Q: What does PET-MAD-S 1.6 (machine-learned potential) give for orthorhombic InGa3AlP5 in Imm2?
A: The volume is 21 Å³/atom.

Q: What does MACE-MPA-0 (machine-learned potential) give for cubic Rb2MnHgCl6 in Fm-3m (remark: not the ground state)?
A: The volume is 28 Å³/atom.

Task: estimate the PET-OMat-S (machine-learned potential) result for hexagonal Ag3Al in P-6m2.
Answer: volume 17 Å³/atom

Task: estimate the PET-MAD-S 1.6 (machine-learned potential) result for tetragonal CaPt2GaSn in P4/nmm (remark: doubtful: it relaxed to a cell whose proportions differ from the given one's by over 8%).
Answer: volume 21 Å³/atom

Q: What does SevenNet-l3i5 (machine-learned potential) give for trigonal RhCo3Ni2 in P3m1?
A: The volume is 12 Å³/atom.

Q: What does r2SCAN meta-GGA give for tetragonal Au5Zn4Al in P4/mmm?
A: The volume is 16 Å³/atom.

Q: What does PET-OMat-S (machine-learned potential) give for orthorhombic Cu2CdSnSe2Te2 in Fmm2?
A: The volume is 28 Å³/atom.

Experiment gives KTmS2 (R-3m) a volume of 24.92 Å³/atom (293 K, diffraction).
Task: estimate the DFT (PBEsol) result for rhombohedral KTmS2 in R-3m.
Answer: volume 25 Å³/atom